monoclinic BaSbO3 (C2/m, #12) by MVS -> calculated E_gap 1.27 eV [experimental value: BaSbO3 (breathing-distorted cubic perovskite, Fm-3m): smallest direct gap = 2.54 eV (powder, 300 K, diffuse reflectance spectroscopy)]
Mg2SnSiN4 (Pm), 2 + 2 superlattice by HSE06 -> calculated E_gap 2.36 eV
cubic IrAl2 (Fm-3m, #225) by HSE06 -> calculated E_gap 0.00 eV
rhombohedral Rh2PtTi4 (R-3m, #166) by r2SCAN-L -> calculated E_gap 0.00 eV